HSE06+D3 predicts that BeAlSiO4(OH) [P21/c] has a theoretical least direct gap of 7.83 eV. revPBE gives cubic PrB₆ [Pm3̄m] a lattice constant a of 4.167 Å. In experiments on PrB6 (Pm-3m), a = 4.13 Å (cubic, X-ray diffraction). HSEsol gives γ-CuTi-type ZrAg a formation energy of -0.14 eV/atom. revPBE predicts that cubic ZnSc₂S₄ [Fd3̄m] has a formation energy of -1.55 eV/atom. B3LYP gives triclinic Ba₆Al₄(B₆O₁₃)(B₆O₁₄)(BO₃)₂ [P1̄] a theoretical least direct gap of 6.43 eV. HSE06+D3 gives T′-Nd₂CuO₄ [I4/mmm] (remark: 4f moments left out) a spin moment of Cu of 0.65 μB. Experimentally, it has an ordered moment of 0.46 μB (for Cu, 80 K, neutron powder diffraction). vdW-DF3-opt2 gives zero-dimensional perovskite Cs₄PbBr₆ [R3̄c] a formation energy of -1.63 eV/atom. DFT-PBE gives pyrite-type RuS₂ [Pa3̄] a formation energy of -0.56 eV/atom. Experiment gives RuS2 (Pa-3) a formation enthalpy of -197 kJ/mol (single crystal). r2SCAN+D4 gives monoclinic AgAuTe₄ [P2/c] a bulk modulus of 34 GPa. In the lab, it shows a bulk modulus of 41.1 GPa (low-pressure monoclinic P2/c, single crystal, 300 K, high-pressure XRD). DFT (LDA) gives tetragonal La₃Si₂ [P4/mbm] a volume of 26.1 Å³/atom. DFT-r2SCAN predicts that PbO [P4/nmm] (on the r2SCAN+D4 structure) has an electronic permittivity of 5.86. r2SCAN0 predicts that hexagonal Gd₅Si₃ [P6₃/mcm] has a net magnetic moment of 4.75 μB/atom.